| Crystal | Space group | System | observed | Theory | Remark | Result |
|---|---|---|---|---|---|---|
| HP1-SiS₂ | - | -2.4% uniaxial strain along [001] | - | rev-vdW-DF2 | - | electron band mass 0.57 m0 |
| TaLaN₂O | Fmmm, orthorhombic | +3% uniaxial strain along [100], other dimensions held | - | DFT-r2SCAN | - | ⟨dNN⟩ 2.168 angstrom; d_min(O–first shell) 2.092 angstrom; d_max from O to its first coordination shell 2.092 angstrom |
| ZnLu₂Ge₂ | Immm, orthorhombic | - | - | MACE-MPA-0 (machine-learned potential) | - | K0 84 GPa |
| Zn₄CoMn₅ | P4/mmm, tetragonal | - | - | DFT-HSE06 | - | calculated energy band gap 0.0 eV |
| CrMo₂W₂N₅ | P3m1, trigonal | +1.5% uniaxial strain along [0001], other dimensions held | - | GAM | - | electronic density of states near the Fermi level (within about 0.2 eV) 0.740 states/eV per atom; E_strained − E_unstrained 3.934 meV/atom; axial stress under uniaxial loading (tensile positive) 9.081 GPa |
| stannite ZnCu₂GeSe₄ | - | +1.5% biaxial strain in the (110) plane | unstrained ZnCu2GeSe4 (I-42m): volume = 21.73 Å³/atom (diffraction) | PBE0-1/3 | - | V/N 22 Å³ per atom |
| Al₅GaCo₆ | Cmmm, orthorhombic | +0.5% biaxial strain in the (001) plane | - | DFT-r2SCAN | - | d_max from Co to its first coordination shell 2.463 angstrom; lattice strain perpendicular to the (001) planes -0.382 % |
| Pb₅Se₇ | C2/m, monoclinic | - | - | PET-OMat-S (machine-learned potential) | - | formation energy from the elements -0.3 eV atom⁻¹ |
| Co₃MoW₂ | Pmm2, orthorhombic | +2.4% biaxial strain in the (010) plane | - | DFT-HSE06 | - | mean in-plane stress (negative in compression) 6.738 GPa |
| NiV₆P | P3, trigonal | - | - | DFT-HSE06 | - | calculated energy band gap 0.0 eV |
| MnSi2 | P4/mmm | - | - | PBEsol+DMFT | - | max. long-lived d moment (PM state) 0.226 μB; largest instantaneous d-shell magnetic moment 1.804 μB; quasiparticle mass enhancement 1.243 |
| MnFe4Al3 | P4/mmm | +2% uniaxial strain along [001], other dimensions held | - | DFT-PBEsol | doubtful: the run may have ended in a false, metastable or unconverged electronic or spin state | electronic density of states near the Fermi level (within about 0.2 eV) 1.134 states/eV per atom; spin polarisation near the Fermi level 18.60 %; magnetocrystalline anisotropy energy (MAE, easy axis positive) 0.005 meV/atom; magnetocrystalline anisotropy energy density (positive for an easy axis) 0.071 MJ/m³; orbital moment m_orb of the most strongly magnetic element 0.016 μB |
| Hf₂Cu₂In₂Se₅S | Pm, monoclinic | +3% uniaxial strain along [100] | - | DFT-r2SCAN | - | E_strained − E_unstrained 1.723 meV/atom; axial stress under uniaxial loading (tensile positive) 0.824 GPa |
| AlKSeS | P1̄, triclinic | P-1 order with 43% unlike pairs | - | DFT-HSE06 | - | formation energy from the elements -1.3 eV atom⁻¹ |
| Ni₅Fe₂Cr | I4/mmm, tetragonal | - | - | DFT-r2SCAN | doubtful: it relaxed to a cell whose proportions differ from the given one's by over 8% | electronic density of states near the Fermi level (within about 0.2 eV) 0.674 states/eV per atom; spin polarisation near the Fermi level -19.10 %; shear modulus (VRH average) 81.35 GPa; Hill Young's modulus EH 211.6 GPa; second-order elastic constant C11 299.1 GPa; second-order elastic constant C12 58.36 GPa |
| VTa₂O₆ | P4₂/mnm, tetragonal | +3% biaxial strain in the (001) plane | unstrained VTa2O6 (P42/mnm): volume = 11.05 Å³/atom (diffraction) | DFT-PBEsol | not the ground state | V/N 12 Å³ per atom |